Simulation summary

Calculations on ordered Si₀.₆₂₅Ge₀.₃₇₅ in #215 with GW (G0W0 from PBEsol) yield a computed minimum direct energy gap of 0.880 eV.
With HSE06@PBE, we obtain for HgO in P3221 (-0.75% biaxial strain in the (0001) plane) a computed minimum direct energy gap of 2.324 eV.
Calculations on cubic SrTiO3 in Pm-3m with GW (G0W0 from PBEsol) yield a computed minimum direct energy gap of 3.847 eV. In the lab, SrTiO3 (Pm-3m) shows a smallest direct gap of 3.77 eV (cubic perovskite, single crystal, 300 K, spectroscopic ellipsometry).
Calculations on S2 Zr1 in #164 (-2.25% biaxial strain in the (0001) plane) with PBEsol yield a computed minimum direct energy gap of 1.284 eV.